{"compound": "CdAt2", "space_group": "Fdd2", "method": "PBEsol", "average volume per atom [Å^3/atom]": 43.0}
{"compound": "IrGe", "space_group": "Pnma", "method": "PBEsol", "average volume per atom [Å^3/atom]": 15.4, "measured": "volume 15.37 Å³/atom (diffraction)"}
{"compound": "tetragonal Ti₃Mo₂Pt", "space_group": "P4/mmm, tetragonal", "method": "EAM (force field)", "average volume per atom [Å^3/atom]": 16.4}
{"compound": "HfZr2CoNi2Al3", "space_group": "Amm2", "method": "BLYP", "average volume per atom [Å^3/atom]": 16.4}
{"compound": "trigonal Ba₃As₂S₈", "space_group": "P3̄m1, trigonal", "method": "MS1", "average volume per atom [Å^3/atom]": 27.8}
{"compound": "hexagonal BaCuAs", "space_group": "P6̄m2, hexagonal", "method": "PBEsol", "average volume per atom [Å^3/atom]": 24.1}
{"compound": "rhombohedral Cr₃N₂", "space_group": "R3̄c, rhombohedral", "method": "MACE-MPA-0 (machine-learned potential)", "average volume per atom [Å^3/atom]": 9.0}
{"compound": "MgI2", "space_group": "R-3m", "method": "LDA", "average volume per atom [Å^3/atom]": 32.7, "measured": "MgI2 (P-3m1): volume 34.18 Å³/atom (150 K, diffraction)"}